r2SCAN predicts that ZnInGaO4(010) (space group Cmcm) (top layer 2 O, then ZnGa) has an energy of filled surface states above the top of the valence band of 0.76 eV and a mean of the two principal surface stresses (tension positive) of 0.3 N/m.
r2SCAN gives interstitial Au (Au_i) diffusion in Si2N2O (space group Cmc21) (orthorhombic, 1+ charge state) a migration energy along [0 0 1] of 0.54 eV.
r2SCAN gives Ba2CuF6(102) (space group I4/mmm) (top layer a half-occupied layer of F, then Ba, from the bulk band edges) an electron affinity χ of 4.8 eV.
r²SCAN with HSE06 band edges predicts that a substitutional N impurity at the S site (N_S) in Cu6Zn3Sn3Se4S8 (space group Cm) (at (0.03, 0, 0.08) on Wyckoff site 2a, growth optimized to form this defect) has an energy of formation for net charge 0 with the electron chemical potential at the VBM of 3.08 eV and an energy of formation for net charge -1 with the electron chemical potential at the VBM of 3.13 eV.
r2SCAN predicts that NbRuB(001) (space group Pmma) (top layer B, then 2 Ru) has a mean of the two principal surface stresses (tension positive) of 2.3 N/m.
r²SCAN with HSE06 band edges predicts that a Rb-on-Tb antisite defect (Rb_Tb) in Rb2TbYO4 (space group P-3m1) (remark: further charges may be stable; 4f levels left out) has a (-/2-) defect level above the top of the valence band of 1.93 eV and a (-/2-) defect level below the bottom of the conduction band of 3.38 eV.
HSE06 predicts that the C–Zr complex (C_Al–Zr_Al) in α-Al2O3 has a total spin moment for q = +2 of 0 Bohr magnetons.
r2SCAN gives TiTe(10-12) (space group P63/mmc) (top layer Te, then 2 Ti) an outward shift δz of outer Te atoms with respect to mid-slab of 0.16 Å.
r²SCAN with HSE06 band edges gives a N-on-Al antisite defect (N_Al) in AlN (space group Fm-3m) (at the allowed chemical potentials that minimize its formation energy) a defect formation energy at mid-gap of 6.60 eV.
r²SCAN+rVV10 with HSE06 band edges gives the Te self-interstitial (Te_i) in CaAl2Te4 (space group P4/nbm) an emission linewidth at 300 K for hole capture by the +1 charge state of 0.38 eV.
r2SCAN predicts that melilite-type Na2LiBe2F7(101) (top layer F (out of 3 F), then Na, 2 F (out of 3 F) and Be) has an outward shift δz of outer F atoms with respect to mid-slab of 0.06 Å.
DD-RSH-CAM predicts that a substitutional Li impurity at the Zn site (Li_Zn) in Mg2ZnSeS2 (space group Cmc21) (remark: further charges may be stable) has a (+/0) defect level above the top of the valence band of 0.49 eV, a (+/0) defect level below the bottom of the conduction band of 4.20 eV, a (0/-) defect level above the top of the valence band of 1.15 eV and a (0/-) defect level below the bottom of the conduction band of 3.55 eV.
r²SCAN+rVV10 with HSE06 band edges predicts that Se on W's site in WMoSe4 (space group P-6m2) (remark: further charges may be stable) has a number of unpaired electrons per defect of charge 0 of 0.00 and a number of unpaired electrons per defect of charge -1 of 1.
r2SCAN predicts that a dilute Ni impurity in ZrPtSi (space group Pnma) (remark: it replaces Pt; with a chemical potential of -1.75 eV for the replaced atom) has a ΔH_sol (elemental solute reference) of -0.82 eV.
HSE06 gives BaTa2O6(100) (space group Pmma) (top layer a half-occupied layer of BaO, then O, from the bulk band edges) an electron affinity χ of 2.4 eV.
Measurements on Ni2P2O7 (P21/c) find a volume of 10.71 Å³/atom (diffraction). r²SCAN+U predicts that β-Ni2P2O7 has a mean atomic volume of 11 Å³/atom.
r²SCAN+rVV10 predicts that PuTe3 (space group Cmcm) has a magnetization M of 1.2 Bohr magnetons per atom.
r2SCAN predicts that the (110) surface of Ba3SrF8 (space group I4/mmm) (ending in BaSrF4 over Ba2F4, from the bulk band edges) has an electron affinity χ of 0.1 eV.
r2SCAN gives CuV3O8(010) (space group P-1) (top layer VO, then O, from the bulk band edges) an electron affinity χ of 5.9 eV.
r2SCAN gives a dilute P solute in Ta3AlC2 (space group P63/mmc) (remark: it replaces Al) a heat of solution ΔH_sol at the solubility limit of 2.01 eV and a relaxation volume ΔV_rel of -3.7 Å³ per solute atom.
HSE06 gives Ba3Sb2O(100) (space group Pbam) (top layer Ba, then Sb, from the bulk band edges) an ionization potential (IP) of 2.6 eV.
r2SCAN gives Sm2Zn6Ge3(0001) (space group P-62m) (top layer Sm2Zn3, then Zn3Ge3) a work function of 3.7 eV.
r²SCAN with HSE06 band edges predicts that interstitial Fe in MgO (space group Fm-3m) (remark: further charges may be stable) has a ZPL for capture of a valence-band hole (initial charge state +1) of 3.47 eV, a relaxation energy for hole capture in charge state +1 of 1.54 eV, an average phonon energy for hole capture in charge state +1 of 61 meV, a lower-bound Huang-Rhys factor for capture of a hole by the defect with charge +1 of 25.2, a classical activation barrier to radiationless hole capture at a centre of charge +1 of 0.61 eV and a luminescence peak if a centre of charge +1 captures a hole radiatively of 1.93 eV.
r2SCAN gives a neutral Si vacancy (V_Si) in Ca3Sc2Si3O12 (space group Ia-3d) (at the Si-rich extreme) a defect formation enthalpy ΔHf of 13.9 eV.